## Cm₃AsS₂ in Immm, no. 71
r2SCAN meta-GGA results
volume: 24 A^3/atom

## C3 Ti2 Zn3 Zr4 in C2/c, no. 15
r2SCAN meta-GGA results
volume: 16 A^3/atom

## Mn1 Se8 Ti4 in C2/m, no. 12
r2SCAN meta-GGA results
volume: 22 A^3/atom

## Mn1 Pd1 Te4 in C2/m, no. 12
r²SCAN+rVV10 results
volume: 25 A^3/atom

## TlCdSeCl in P3m1
r²SCAN+rVV10 results
volume: 30 A^3/atom

## Cl2 Se1 Sn2 in R3̄m, no. 166
r²SCAN+rVV10 results
volume: 28 A^3/atom

## Hf5Ti5Si6 in Amm2
r2SCAN meta-GGA results
volume: 17 A^3/atom

## Cs1 Ge1 in P4̄3n, no. 218
r2SCAN meta-GGA results
volume: 41 A^3/atom
measured: volume = 39.77 Å³/atom (296 K, diffraction)

## As1 Li1 Mo1 O6 in Pna2₁, no. 33
r2SCAN meta-GGA results
volume: 11 A^3/atom
measured: volume = 11.39 Å³/atom (diffraction)

## Co3 Fe5 in I4/mmm, no. 139
r2SCAN meta-GGA results
volume: 11 A^3/atom

## I1 Rh1 Te1 in C2/m, no. 12
r²SCAN+rVV10 results
volume: 28 A^3/atom

## O1 Sb3 Sr4 Tl1 in I4/mcm, no. 140
r²SCAN+rVV10 results
volume: 31 A^3/atom